First-principles data

With HSE03, we obtain for a (100)-oriented ordered Hf₀.₅Ti₀.₅O₂ surface (I4̄m2) (5.8 Å slab) a calculated VBM–CBM gap of 3.84 eV. Experimentally, Hf0.5Ti0.5O2 (orthorhombic, Pbcn) has an optical gap of 3.42 eV (film, annealed, indirect allowed transition, XPS Hf:Ti 0.38:0.62, optical absorption). Calculations on a (0001)-oriented phenacite-type Ge₃N₄ surface (7.8 Å slab) with GGA-PBE yield a calculated VBM–CBM gap of 0.71 eV. With PBE0@PBE, we obtain for 3R-WS₂ a calculated VBM–CBM gap of 2.01 eV. Measurements on WS2 (R3m) find an optical gap of 2.07 eV (3R). Calculations on a (100)-oriented BiZnK surface (P4/nmm) (4.7 Å slab) with GGA-PBEsol yield a calculated VBM–CBM gap of 0.00 eV. Calculations on a (110)-oriented ordered Sc₀.₅In₀.₅N surface (P4/mmm) (9.2 Å slab) with GGA-PBE (remark: doubtful: the gap is so narrow that the bands may be crossed or inverted) yield a calculated VBM–CBM gap of 0.03 eV. Calculations on Al₄GaAs₂P₃ (P1) with r²SCAN yield a calculated VBM–CBM gap of 1.84 eV. With GGA-PBEsol, we obtain for a (100)-oriented Pb₃Se₂Te surface (Immm) (8.9 Å slab) a calculated VBM–CBM gap of 0.79 eV. Calculations on TiTl₂F₆ (P3̄m1) with HSE03 yield a calculated VBM–CBM gap of 4.56 eV. With GGA-PBE, we obtain for a (001)-oriented TiWO₄ surface (P2/c) (4.9 Å slab) a calculated VBM–CBM gap of 0.94 eV. Calculations on Zn4S3Se (Amm2) with PBE+D3 yield a calculated VBM–CBM gap of 1.80 eV. With HSE06@PBE, we obtain for B₂CSe (R3m) a calculated VBM–CBM gap of 1.32 eV. With GGA-PBEsol, we obtain for a (110)-oriented MgO surface (Fm3̄m) (10.4 Å slab) a calculated VBM–CBM gap of 2.12 eV. As measured, bulk MgO (Fm-3m) has a band gap of 7.8 eV. Calculations on In2Al3P3As2 (R3m) with LAK yield a calculated VBM–CBM gap of 2.08 eV. With revPBE, we obtain for zinc-blende ZnSe (F4̄3m) a calculated VBM–CBM gap of 1.65 eV. When it is measured, the band gap is 2.6 eV (300 K). Calculations on a (010)-oriented IrTiSi₂ surface (Pmc2₁) (14.0 Å slab) with r2SCAN+rVV10 yield a calculated VBM–CBM gap of 0.00 eV. Calculations on TiZrGe2Si2 (F222) with optB88-vdW yield a calculated VBM–CBM gap of 0.00 eV. With WC, we obtain for Sn₅Li₂ (P4/mbm) a calculated VBM–CBM gap of 0.00 eV. With HSE06@PBE, we obtain for In₄SrBa₃O₁₀ (P1) a calculated VBM–CBM gap of 2.13 eV. With RPBE, we obtain for SnMnCu₂S₄ (Fmm2) a calculated VBM–CBM gap of 0.00 eV. In the lab, SnMnCu2S4 (stannite, I-42m) shows a band gap of 1.59 eV (direct). With LDA, we obtain for HfIn₆MgO₁₂ (C2) a calculated VBM–CBM gap of 0.98 eV. With GGA-PBEsol, we obtain for the (010) surface of NaCoF4 (Cmmm) (14.2 Å film) (remark: doubtful: the gap is so narrow that the bands may be crossed or inverted) a calculated VBM–CBM gap of 0.12 eV. Calculations on a sheet of VCl3 with r²SCAN yield a calculated VBM–CBM gap of 0.00 eV. Calculations on the (100) surface of Ga3P2As (I-4m2) (5.8 Å film) with GGA-PBEsol yield a calculated VBM–CBM gap of 0.18 eV. Calculations on a (100) slab of TiSi (thickness of about 7 Å, with substitution of the outermost Ti by Ta) with GGA-PBE yield a calculated VBM–CBM gap of 0.00 eV.